[PBE] rhombohedral Ni4GeSi3 [R3, #146], -1.2% uniaxial strain along [1-100]: cell volume per atom = 12.0 A^3/atom
[RPBE] In2SbAs [P-4m2], -1.5% uniaxial strain along [001]: calculated band gap Eg = 0.00 eV; vs measured: InAs0.50Sb0.50 (alloy, zinc blende, F-43m): band gap = 0.11 eV (film, 5 K, magneto-infrared transmission)
[PBEsol] tetragonal KMgBi [P4/nmm, #129]: calculated direct band gap = 0.459 eV; vs measured: band gap = 0.02 eV (single crystal, 5.2 K, scanning tunnelling spectroscopy)
[SevenNet-0 (machine-learned potential)] Hf8C5 [R-3m], -1% biaxial strain in the (0001) plane: cell volume per atom = 15.1 A^3/atom
[MACE-MPA-0 (machine-learned potential)] tetragonal ThSb2 [P4/nmm, #129]: cell volume per atom = 29.8 A^3/atom; vs measured: volume = 28.97 Å³/atom (diffraction)
[revPBE] tetragonal Mg2PdZn [P4/mmm, #123]: min. optical phonon freq. at Γ (imag. as negative) = 101.1 cm-1
[rev-vdW-DF2] hexagonal Ti2WMoTe8 [P-6m2, #187], +1.6% uniaxial strain along [1-100]: average transverse strain = -0.425 %
[PBE] TaWTe4 [P-6m2]: density of states N(E) averaged over approximately EF ± 0.2 eV = 0.529 states/eV per atom
[rev-vdW-DF2] tetragonal Co3SSe2 [P4/nmm, #129]: cell volume per atom = 16.8 A^3/atom
[MEAM (force field)] hcp Co, -3% biaxial strain in the (0001) plane: cell volume per atom = 10.6 A^3/atom; vs measured: unstrained Co (P63/mmc): volume = 11.07 Å³/atom (diffraction)
[PBEsol] tetragonal ScTaO4 [I-4m2, #119], -3% uniaxial strain along [100] (remark: doubtful): effective mass of electrons = 0.49 m0
[PBE] monoclinic HfZrN2 [C2/m, #12], -3.6% uniaxial strain along [010]: longest Zr bond length in the first coordination shell = 2.313 angstrom, average transverse strain = 1.005 %
[revTPSS] rhombohedral LiInSe2 [R-3m, #166]: effective mass of electrons = 0.36 m0
[GFN1-xTB (tight binding)] cubic AlB3As4 [P-43m, #215], -1.5% biaxial strain in the (001) plane: E_strain = 4.858 meV atom⁻¹, half-trace of the in-plane stress tensor (compression negative) = -3.507 GPa
[PBE+U] cubic KBa4V3O12 [Im-3m, #229]: total magnetic moment per atom = 0.00 μB/atom
[HSE06] orthorhombic TiGeSi2O8 [Immm, #71], +2% biaxial strain in the (100) plane: calculated band gap Eg = 3.48 eV
[HSE06@PBE] LaAlO3 [P3m1]: calculated band gap Eg = 3.50 eV; vs measured: LaAlO3 (perovskite): band gap = 5.6 eV (d-state bandgap)
[PBEsol] orthorhombic Ag3Cu3Sn2 [Pmm2, #25], at 2.5 GPa: lattice parameter a = 4.452 angstrom, unit-cell parameter b = 5.750 angstrom, c = 4.938 angstrom, crystallographic density Dx = 9.872 g cm⁻³, nearest-neighbor distance averaged over all atoms = 2.737 angstrom, d_min(Ag–first shell) = 2.741 angstrom
[vdW-DF2] orthorhombic CsCu2Br3 [Cmcm, #63], at 3 GPa: cell volume per atom = 28.7 A^3/atom; vs measured: CsCu2Br3 (Cmcm) at ambient pressure: volume = 29.52 Å³/atom (diffraction)
[PBE0@PBE] cubic Sr2ZrGeO6 [Fm-3m, #225]: calculated direct band gap = 6.793 eV
[r2SCAN] TiTaMo4 [P2/m], +1.5% biaxial strain in the (001) plane, other dimensions held: density of states N(E) averaged over approximately EF ± 0.2 eV = 0.802 states/eV per atom, E_strain = 10.23 meV atom⁻¹, half-trace of the in-plane stress tensor (compression negative) = 7.056 GPa
[r2SCAN] tetragonal perovskite BaTiO3: min. optical phonon freq. at Γ (imag. as negative) = -127.8 cm-1, relative permittivity εr (electronic contribution, averaged over directions) = 5.455, zero-frequency electronic refractive index (directional average) = 2.336, birefringence (ne − no) = -0.154; vs measured: electronic permittivity = 5.8 (square of refractive index), refractive index = 2.39 (single crystal, wavelength not explicitly stated), size of the birefringence = 0.073 (tetragonal, single crystal, 293 K, average of four crystals, optically negative)
[PBE] cubic Co3NiFe4 [Im-3m, #229], -1.5% uniaxial strain along [001]: crystallographic density Dx = 8.281 g cm⁻³, nearest-neighbor distance averaged over all atoms = 2.463 angstrom, d_min(Co–first shell) = 2.463 angstrom, longest Co bond length in the first coordination shell = 2.463 angstrom, average transverse strain = 0.680 %
[MACE-MPA-0 (machine-learned potential)] CoFeNi2 [Pmmm] (remark: not the ground state): elastic Debye temperature θD = 509.0 K
[PBE] cubic perovskite KZnF3, -1.6% uniaxial strain along [001] (remark: without LO-TO splitting): highest optical phonon frequency at Γ = 415 cm-1; vs measured: KZnF3 (Pm-3m): highest zone-centre phonon = 408 cm⁻¹ (at room temperature, by infrared reflectivity, on a single crystal)
[MACE-MPA-0 (machine-learned potential)] hexagonal Rb2Zn3N2Te [P6/mmm, #191]: min. optical phonon freq. at Γ (imag. as negative) = -40.99 cm-1
[PBE0@PBE] monoclinic K2PbGeO4 [C2, #5]: calculated band gap Eg = 4.79 eV
[PBE] hexagonal Y2SeTe2 [P-6m2, #187] (remark: without LO-TO splitting): highest optical phonon frequency at Γ = 246 cm-1
[PBEsol] Na2Mn2AsSb [P4mm], +2.4% uniaxial strain along [110]: calculated band gap Eg = 0.21 eV
[PBEsol] hcp Ru [P63/mmc], +3% biaxial strain in the (10-10) plane: density of states N(E) averaged over approximately EF ± 0.2 eV = 0.843 states/eV per atom, mean Fermi speed = 6.432 10⁵ m/s, E_strain = 49.94 meV atom⁻¹, half-trace of the in-plane stress tensor (compression negative) = 19.00 GPa
[r2SCAN+D3(BJ)] hexagonal MoNbS4 [P-6m2, #187]: density of states N(E) averaged over approximately EF ± 0.2 eV = 0.448 states/eV per atom, Voigt–Reuss–Hill shear modulus = 33.28 GPa, E_VRH = 83.76 GPa, elastic constant C11 = 206.8 GPa, elastic constant C12 = 66.21 GPa, elastic constant C13 = 8.95 GPa
[revPBE] LaMnAu2 [P4/mmm], +2% biaxial strain in the (001) plane: total magnetic moment per atom = 1.02 μB/atom